First-principles data

## Co3 Hf1 In3 Zn3 Zr2 (space group Imm2, No. 44), biaxial ε_∥ = +1.5%, (001) plane
HSEsol results
remark: doubtful: the gap is so narrow that the bands may be crossed or inverted
theoretical bandgap: 0.12 eV

## ordered Mg0.5Hg0.5S (space group Pmn2_1, No. 31)
GGA-PBEsol results
remark: doubtful
directionally averaged hole effective mass (harmonic mean): 0.637 m0

## Ge2 Zr1 (space group P6_222, No. 180)
r²SCAN results
volume per atom: 18.1 Å³ per atom
measured: Ge2 Zr1 (Cmcm): volume = 17.78 Å³/atom (diffraction)

## TiFeNiAl (space group F-43m)
HSE results
remark: doubtful: it includes the strain energy of another functional's geometry
E_form: -0.42 eV per atom

## C1 Hf1 In1 Ti2 (space group P4/mmm, No. 123)
SCAN results
mean density of states in a window of roughly ±0.2 eV centred on E_F: 0.729 states/eV per atom

## Al1 Ce1 Ga1 Zn2 (space group Imm2, No. 44)
HSE results
theoretical bandgap: 0.00 eV

## Al1 Ga3 P2 Sb2 (space group R3m, No. 160), +1.2% [11-20] uniaxial strain
optB88-vdW results
theoretical bandgap: 0.00 eV

## Cl2 Hg1 O2 Sr2 (space group C2/m, No. 12)
MACE-MPA-0+D3(BJ) (machine-learned potential) results
remark: doubtful: it relaxed to a cell whose proportions differ from the given one's by over 8%
volume per atom: 22.7 Å³ per atom

## ordered Hf0.25Zr1.75Si (space group Amm2, No. 38)
GGA-PBEsol results
bulk elastic modulus: 136 GPa

## Ga2 Mg1 Sc3 (space group P4/mmm, No. 123)
optB88-vdW results
remark: doubtful: it includes the strain energy of another functional's geometry
E_form: -0.43 eV per atom

## Mo5 Nb1 (space group P4/mmm, No. 123)
MS-PBEl results
volume per atom: 15.9 Å³ per atom

## Au2 Mg1 Mn1 N2 Ni4 (space group I4/mmm, No. 139)
GGA-PBEsol results
remark: not the ground state
volume per atom: 11.5 Å³ per atom

## Li2BeGeSe4 (space group I-4)
GGA-PBEsol results
ε(0): 8.6

## Ga1 In1 Na2 Se4 (space group I-4, No. 82), at a pressure of 0.5 GPa
GGA-PBEsol results
volume per atom: 27.3 Å³ per atom

## Ag1 Cr2 O8 Sc1 (space group I-4m2, No. 119), at a pressure of 7.5 GPa
HSE results
volume per atom: 11.7 Å³ per atom

## Ge1 O6 Pb3 (space group R-3, No. 148)
GGA-PBEsol results
volume per atom: 13.2 Å³ per atom

## ordered Hf0.5Zr1.5Zn (space group P4mm, No. 99), keeping the HfZr3Cu2 lattice
HSE results
lowest ω_opt(Γ) (< 0 if imaginary): 86.31 cm^-1

## wurtzite SiC, -1.5% [0001] uniaxial strain
r²SCAN results
mean transverse normal strain: 0.121 %

## C1 Ge4 Si1 Sn2 (space group Fmm2, No. 42), +2.4% [001] uniaxial strain
SevenNet-0 (machine-learned potential) results
remark: doubtful: it relaxed to a cell whose proportions differ from the given one's by over 8%
lowest ω_opt(Γ) (< 0 if imaginary): 58.03 cm^-1

## ordered Rb0.75K0.25I (space group Cmmm, No. 65), ε_biax = -3% in the (001) plane, all other strains zero
r2SCAN+D3(BJ)-ATM results
energy difference ΔE with respect to the unstrained lattice: 8.487 meV/atom
average in-plane normal stress (+ tensile, − compressive): -1.024 GPa

## Au1 In1 Ti1 (space group F-43m, No. 216)
mBJ results
directionally averaged hole effective mass (harmonic mean): 1.024 m0

## N4 Si1 Sn1 Zn2 (space group I-4, No. 82), biaxial ε_∥ = +1%, (001) plane
MACE-MPA-0 (machine-learned potential) results
volume per atom: 12.3 Å³ per atom

## ordered Sn0.25Si0.75 (space group Pmma, No. 51), -1% [001] uniaxial strain
PET-OMat-S (machine-learned potential) results
volume per atom: 23.7 Å³ per atom

## La2PtAu (space group P4/mmm)
HISS results
remark: doubtful
mean density of states in a window of roughly ±0.2 eV centred on E_F: 0.625 states/eV per atom
mean magnitude of the group velocity on the Fermi surface: 6.559 10⁵ m/s

## Au4 Br1 Cl1 Rb6 (space group I4/mmm, No. 139)
PET-OMat-S (machine-learned potential) results
E_form: -0.83 eV per atom

## Cs3Bi2Br9 perovskite, biaxial ε_∥ = -3%, (0001) plane
rev-vdW-DF2 results
volume per atom: 37.6 Å³ per atom
measured: unstrained Cs3Bi2Br9 (P-3m1): volume = 38.79 Å³/atom (diffraction)

## CdZn2S3 (space group I-4m2), -1.5% biaxial strain in the (001) plane
r²SCAN results
volume per atom: 21.1 Å³ per atom

## Au2 Li1 Si1 (space group Fm-3m, No. 225)
HSE results
C44: 52.43 GPa
ν_VRH: 0.359

## Ca3Zn (space group Pm-3m)
PET-OMat-S (machine-learned potential) results
E_form: -0.01 eV per atom

## ordered ZnS0.2Te0.8 (space group R3m, No. 160)
LDA results
E_form: -0.48 eV per atom

## N1 Pt1 V3 (space group Pm-3m, No. 221)
r²SCAN results
cell parameter a: 3.910 Å
crystal density: 10.05 g/cm^3
mean NN distance: 2.117 Å

## Mo1 Si1 Ti2 (space group P4_2/mmc, No. 131)
LDA results
mean density of states in a window of roughly ±0.2 eV centred on E_F: 1.359 states/eV per atom